First-principles data

| Compound | Symmetry | System | Method | Remark | Result | experiment |
|---|---|---|---|---|---|---|
| tetragonal Ba₄CuZn | P4/mmm | - | rVV10 | - | V/N 41 A^3/atom | - |
| tetragonal Ca₄Zr₃O₁₀ | I4/mmm | - | r²SCAN+rVV10 | - | ΔEf -3.4 eV per atom | - |
| L21 Cu₂ZnAl | - | - | HSE | - | calculated energy band gap 0.0 eV | - |
| tetragonal CaHfN₂ | I-42d | - | r²SCAN | - | lowest Γ-point phonon frequency excluding acoustic modes (imaginary reported as negative) 170.5 cm⁻¹; average electronic part of the relative permittivity 5.341; n_avg (long-wavelength limit, mean over directions) 2.311; refractive index difference ne − no 0.056 | - |
| tetragonal NaCuS | P4/nmm | - | PET-OMAD-S (machine-learned potential) | - | shear modulus (VRH average) 27.23 GPa; modulus of elasticity (Hill average) 69.10 GPa; elastic constant C11 102.6 GPa; elastic constant C12 20.31 GPa; elastic constant C13 32.00 GPa; elastic constant C33 75.53 GPa | - |
| In3Ga2P2Sb3 | C2 | +1.6% biaxial strain in the (010) plane | GGA-PBEsol | doubtful: the gap is so narrow that the bands may be crossed or inverted | calculated Eg^dir 0.029 eV | - |
| triclinic CuHg₂GaTeS₃ | P1 | - | r²SCAN | - | lowest Γ-point phonon frequency excluding acoustic modes (imaginary reported as negative) 28.03 cm⁻¹ | - |
| CaScNi2Al4 | Amm2 | - | HISS+SOC | - | density of states within about 0.2 eV of the Fermi energy 0.365 states/eV per atom | - |
| trigonal SnHgS₂ | P3m1 | +0.5% uniaxial strain along [11-20] | HSE | - | strain energy 0.167 meV per atom; axial stress under uniaxial loading (tensile positive) 0.348 GPa | - |
| orthorhombic ordered ZrMoAl₀.₇₅Ga₀.₂₅ | Amm2 | -2.4% biaxial strain in the (001) plane | r²SCAN | - | lattice constant a 5.272 Å; b 5.273 Å; cell parameter along the c axis 15.16 Å; ρ_calc 7.088 g cm⁻³; mean NN distance 2.694 Å; distance from gallium to the closest atom in its first coordination shell 2.706 Å | - |
| tetragonal Sc₂RhNi | P4/mmm | - | vdW-DF-cx | - | lowest Γ-point phonon frequency excluding acoustic modes (imaginary reported as negative) 130.4 cm⁻¹ | - |
| aluminum antimonide (AlSb) | - | at 1 GPa | optB88-vdW | - | calculated energy band gap 1.3 eV | AlSb (sphalerite, F-43m) at ambient pressure: band gap 1.58 eV (300 K, indirect) |
| hexagonal ordered Hf₂CSi₀.₅Sn₀.₅ | P-6m2 | - | r²SCAN | - | density of states within about 0.2 eV of the Fermi energy 0.299 states/eV per atom | - |
| orthorhombic NaCuSe | Cmcm | at 8 GPa | r²SCAN | - | V/N 18 A^3/atom | NaCuSe (P4/nmm) at ambient pressure: volume 19.11 Å³/atom (diffraction) |
| monoclinic ScSBr | C2/m | - | HSE06+D3 | - | calculated Eg^dir 3.857 eV | - |
| LiAg3TiSe2S2 | Cmm2 | - | DD-RSH-CAM | - | calculated energy band gap 2.9 eV | - |
| rhombohedral CsAcTeSe | R3m | +1% uniaxial strain along [11-20] | rev-vdW-DF2 | - | V/N 42 A^3/atom | - |
| cubic Li₂CdSn | F-43m | - | HISS | - | V/N 19 A^3/atom | - |
| trigonal Nb₃Co₂Cu | P-3m1 | +2% uniaxial strain along [11-20] | MACE-MPA-0 (machine-learned potential) | - | V/N 15 A^3/atom | - |
| tetragonal Cu₂HgSiS₄ | I-42m | - | r²SCAN | - | me* 0.18 m_0 | - |
| orthorhombic ordered YCo₂Al₀.₅Ga₁.₅ | Amm2 | - | GGA-PBEsol | - | lowest Γ-point phonon frequency excluding acoustic modes (imaginary reported as negative) 70.48 cm⁻¹ | - |
| hexagonal Nb₄InSiC₂ | P-6m2 | - | MACE-MPA-0 (machine-learned potential) | - | ΔEf -0.5 eV per atom | - |
| tetragonal NbAg₄ | I4/m | - | optB86b-vdW | - | density of states within about 0.2 eV of the Fermi energy 1.011 states/eV per atom | - |
| tetragonal SrRu₂SiP | I4mm | - | PBEsol+DMFT | - | long-time d-shell moment in the paramagnet (maximum over sites) 0.058 μB; maximum equal-time d-shell moment 1.407 μB; quasi-particle mass in units of the bare band mass 1.092 | - |
| InGeTe | R-3m | - | rVV10 | - | V/N 33 A^3/atom | - |
| monoclinic Sr₂ZnO₂Br₂ | C2/m | - | MACE-MPA-0 (machine-learned potential) | - | V/N 22 A^3/atom | - |
| cubic Na₂ZrBr₆ | Fm-3m | - | PET-OMat-S (machine-learned potential) | - | lowest Γ-point phonon frequency excluding acoustic modes (imaginary reported as negative) -77.10 cm⁻¹ | - |
| tetragonal CaRuGa₂ | P4/mmm | - | WC | - | density of states within about 0.2 eV of the Fermi energy 0.334 states/eV per atom; average Fermi velocity 5.074 10⁵ m/s | - |
| monoclinic Hg₃STeSe | P2₁ | - | Stillinger-Weber (force field) | - | incompressibility 53 GPa | - |
| carobbiite (potassium fluoride) | - | +1.6% biaxial strain in the (111) plane | PET-OMAD-S (machine-learned potential) | - | V/N 19 A^3/atom | unstrained KF (Fm-3m): volume 19.11 Å³/atom (diffraction) |
| A15 Nb₃Si | - | - | LDA | - | density of states within about 0.2 eV of the Fermi energy 1.282 states/eV per atom | - |
| tetragonal ordered W₂.₅Mo₀.₅Al | P-4m2 | - | GGA-PBEsol | - | V/N 15 A^3/atom | - |